First-principles data

Within PBEsol, Cs$_2$NiCl$_5$ (100) (I4mm) (14.4 Å thick film) is found to have a largest on-site spin moment of 0.653 Bohr magnetons. Within HSE06, Sc$_3$Rh$_2$ (P$\bar{3}$m1) is found to have a calculated band gap E$_g$ of 0.00 eV. A 2D form of InGeS$_3$ (P$\bar{3}$1m) (2 ML) was studied in HISS, where its calculated E$_g$^dir equals 3.327 eV. A substitutional strontium impurity at the barium site (5-fold site) in Ba$_5$Al$_5$Si (P$\bar{6}$m2) (1/15 substitution) was studied in r²SCAN, where its density of electronic states g(E) within roughly 0.4 eV on either side of the Fermi level equals 0.412 states/eV per atom. rock salt InSe (001) (Fm$\bar{3}$m) (17.4 Å thick film) was studied in r²SCAN, where its WF equals 4.26 eV. In the lab, InSe (R3m) shows a work function of 4.5 eV ((001) face, XPS secondary-electron cutoff). A substitutional gold impurity at the ruthenium site in Ru$_2$B$_3$ (P6$_3$/mmc) (1/16 substitution) was studied in optB88-vdW (remark: doubtful: it includes the strain energy of another functional's geometry), where its substitution energy E$_{sub}$ equals 3.86 eV. Within r2SCAN+D3(BJ), TaNb$_2$Mo$_2$Si$_{10}$ (001) (Fmmm) (11.4 Å thick film) is found to have a density of electronic states g(E) within roughly 0.2 eV on either side of the Fermi level of 0.469 states/eV per atom. Within WC, a substitutional hafnium impurity at the tantalum site in TaAu$_5$ (Amm2) (1/6 substitution) (remark: doubtful: it includes the strain energy of another functional's geometry) is found to have a substitution energy E$_{sub}$ of -1.39 eV. W substituting for Mg in MgGeP2 (I-42d) (25% W) was studied in PBEsol, where its calculated gap between the highest occupied and lowest unoccupied levels equals 0.000 eV. Within r2SCAN+SOC, a neutral nitrogen-site vacancy (site 1 of 4) in TaNb$_2$N$_3$ (P$\bar{3}$m1) (supercell size: 48 atoms) is found to have a density of electronic states g(E) within roughly 0.4 eV on either side of the Fermi level of 0.245 states/eV per atom. A neutral germanium-site vacancy in PtNi$_3$GeSi$_3$ (R3) (32-atom simulation cell, with respect to the elemental phases) was studied in vdW-DF-cx (remark: doubtful: it includes the strain energy of another functional's geometry), where its defect formation energy equals -0.87 eV. ScZr$_2$Fe (110) (Pnma) (7.7 Å thick film) was studied in LDA (remark: doubtful: it includes the strain energy of another functional's geometry), where its surface energy per unit area equals 1.89 J/m². Within PBEsol, ZnTe (P42/mnm) is found to have a calculated band gap E$_g$ of 1.35 eV. In the lab, ZnTe (zincblende, F-43m) shows a band gap of 2.3 eV. K$_3$MoSe$_4$ (I$\bar{4}$3m) was studied in HSEsol, where its magnetization M equals 0.12 μB/atom. A neutral titanium-site vacancy (site 1 of 2) in Ti$_4$GaC$_2$S (P$\bar{6}$m2) (supercell size: 32 atoms) was studied in MGGAC, where its density of electronic states g(E) within roughly 0.4 eV on either side of the Fermi level equals 0.358 states/eV per atom. Ta5NbMo6 (Immm) was studied in r²SCAN, where its calculated band gap E$_g$ equals 0.00 eV.